{"compound": "Ni₂InTe", "space_group": "Pbcm", "system": "(100) face, film thickness 7.9 Å", "method": "DFT-PBEsol", "remark": "doubtful", "density of electronic states g(E) within roughly 0.2 eV on either side of the Fermi level [states/eV per atom]": 0.660}
{"compound": "CrAg₃S₄", "space_group": "I4̄2m", "system": "S-site Sb, 1 out of 16", "method": "vdW-DF-C09", "density of electronic states g(E) within roughly 0.4 eV on either side of the Fermi level [states/eV per atom]": 0.381, "spin polarization near the Fermi level [%]": 48.86, "total spin moment per cell [μB]": 4.104, "max. atomic spin moment m_s [μB]": 1.455}
{"compound": "V₂FePt₆", "space_group": "P6̄2m", "system": "(101̄0) face, film thickness 6.4 Å", "method": "r2SCAN+rVV10", "remark": "not the ground state", "density of electronic states g(E) within roughly 0.2 eV on either side of the Fermi level [states/eV per atom]": 0.860, "spin polarization near the Fermi level [%]": 15.98, "max. atomic spin moment m_s [μB]": 3.473}
{"compound": "post-perovskite MgGeO3", "space_group": "Cmcm", "system": "Fe substituting for Ge, 8.33% Fe", "method": "DFT-PBEsol", "cell parameter a [angstrom]": 2.820, "lattice parameter b [angstrom]": 9.346, "unit-cell parameter c [angstrom]": 6.938, "mean dopant–neighbour distance over the 6 closest atoms [angstrom]": 1.889, "atomic volume change ΔΩ/Ω_0 [%]": -0.380}
{"compound": "Rb₂TeCl₆ (rubidium hexachlorotellurate(IV))", "space_group": "I4/m", "system": "(101) face, film thickness 5.9 Å", "lab value": "bulk Rb2TeCl6 (Fm-3m): optical gap = 2.38 eV (300 K, diffuse reflectance)", "method": "DFT-PBEsol", "calculated band gap [eV]": 2.7}
{"compound": "AgAl₃", "space_group": "Pmmn", "system": "(010) face, film thickness 4.0 Å", "method": "optB88-vdW", "electron work function [eV]": 4.3}
{"compound": "Sc3CoCu2", "space_group": "P4/mmm", "method": "DFT-HSE06", "total magnetic moment per atom [μB per atom]": 0.1}
{"compound": "GaSF", "space_group": "Pnnm", "system": "nanosheet, N = 2 layers", "method": "HSE06+D3", "calculated minimum direct band gap [eV]": 4.947}
{"compound": "NbRhAl₂", "space_group": "Cmmm", "method": "DFT-HSE06", "mean atomic volume [A^3/atom]": 15}
{"compound": "Cs₂CdS₂", "space_group": "Ibam", "method": "DFT-HSE06", "calculated max. energy gap near E_F [eV]": 3.268, "calculated energy separation between the highest filled and lowest empty states [eV]": 3.268}
{"compound": "ThCuAsO", "space_group": "P4/nmm", "system": "(100) face, film thickness 3.9 Å", "method": "SG4", "density of electronic states g(E) within roughly 0.2 eV on either side of the Fermi level [states/eV per atom]": 0.291}
{"compound": "TiTaMo₂", "space_group": "P4mm", "system": "neutral Ti-on-Mo antisite (8-fold site), 32-atom cell, μ_i = μ_i(pure element)", "method": "DFT-HSE06", "remark": "doubtful: it includes the strain energy of another functional's geometry", "E_f [eV]": 0.2}
{"compound": "Cs2TiSb2", "space_group": "Ibam", "method": "DFT (LDA)", "calculated energy separation between the highest filled and lowest empty states [eV]": 0.154}
{"compound": "Y₂Ir₃NiAl₄", "space_group": "P4̄m2", "method": "DFT-PBEsol", "remark": "doubtful: it relaxed to a cell whose proportions differ from the given one's by over 8%", "density of electronic states g(E) within roughly 0.4 eV on either side of the Fermi level [states/eV per atom]": 0.554}
{"compound": "LaBi₃In₄O₁₂", "space_group": "Pm", "method": "r2SCAN0", "calculated band gap [eV]": 5.1}
{"compound": "BaAg₂SnSe₃Te", "space_group": "P1", "system": "Sn-site Fe, 1 out of 4", "method": "r2SCAN+rVV10", "remark": "doubtful: it includes the strain energy of another functional's geometry", "substitutional energy [eV]": 0.7}
{"compound": "BaSrCl4", "space_group": "R-3m", "system": "O substituting for Cl (10-fold site), 1 in 16", "method": "DFT-r2SCAN", "unit-cell parameter c [angstrom]": 24.34, "mean dopant–neighbour distance over the 10 closest atoms [angstrom]": 3.323, "atomic volume change ΔΩ/Ω_0 [%]": -1.103}
{"compound": "Hf₂TiSnS₈", "space_group": "C2/m", "method": "r2SCAN+D3(BJ)", "calculated minimum direct band gap [eV]": 0.752}
{"compound": "Nb₂Mo₃Si₁₀", "space_group": "Fmmm", "system": "(001) face, film thickness 11.4 Å", "method": "TM", "remark": "doubtful: it includes the strain energy of another functional's geometry", "specific surface energy [J/m^2]": 2.4}
{"compound": "Mg₃Zn₃S₅Se", "space_group": "Cm", "system": "(010) face, film thickness 11.8 Å", "method": "DFT-HSE06", "specific surface energy [J/m^2]": 0.5}
{"compound": "Mg₃Zn₈Sn", "space_group": "P3m1", "system": "neutral Zn-on-Mg antisite (next to 3 Mg, 1 Sn and 12 Zn), 36-site supercell", "method": "DFT (LDA)", "density of electronic states g(E) within roughly 0.4 eV on either side of the Fermi level [states/eV per atom]": 0.288}
{"compound": "YPdSn", "space_group": "P6̄2m", "method": "DFT-r2SCAN", "cell parameter a [angstrom]": 7.502, "unit-cell parameter c [angstrom]": 4.009}
{"compound": "Zr₃AgZn₂", "space_group": "P4/mmm", "method": "DFT-PBEsol", "density of electronic states g(E) within roughly 0.4 eV on either side of the Fermi level [states/eV per atom]": 0.886}
{"compound": "Bi₃SbGa₂Te₉", "space_group": "Cm", "method": "rVV10", "mean atomic volume [A^3/atom]": 35}